DFT results

Crystal; Symmetry; System; Functional; Remark; Result; measured
strontium ruthenium silicide SrRuSi3; I4mm, #107; (100) face, 6.3 Å thick layer; HSEsol; -; theoretical E_gap 0.00 eV; -
magnesium palladium fluoride MgPdF6; R-3, #148; -; r2SCAN; -; "lattice parameter along the a axis 4.953 Å; c-axis length 13.55 Å"; a = 4.98 Å (powder)
Ni2CuAl; I-4m2; (100) surface, 7.1 Å film; optB88-vdW; -; work function Φ 4.55 eV; -
titanium cobalt nickel silicide Ti4Co3NiSi4; Pm, #6; -; OFR2; -; theoretical E_gap 0.00 eV; -
V-Ni-Pt compound V6Ni3Pt; Amm2, #38; -; SOGGA; doubtful: the cell and its end members may not have kept one structure; energy of mixing ΔE_mix (reference states: V3Ni2 and V3Pt2, both in space group I4/mmm) -3.552 meV/atom; -
MgHg2S3; Imm2; (010) surface, 18.4 Å film; HSE06; -; surface energy γ 0.23 J/m²; -
Co-Ni-Cu compound CoNiCu; P4/nmm, #129; (100) face, 6.2 Å thick layer; r2SCAN; -; work function Φ 4.45 eV; -
Cu2CdSnS2Se2; Fmm2, #42; Bi substitutional on Se (Bi_{Se}), 1 in every 8 substituted; HSE06; -; theoretical HOMO-LUMO energy gap ΔEHL 0.000 eV; -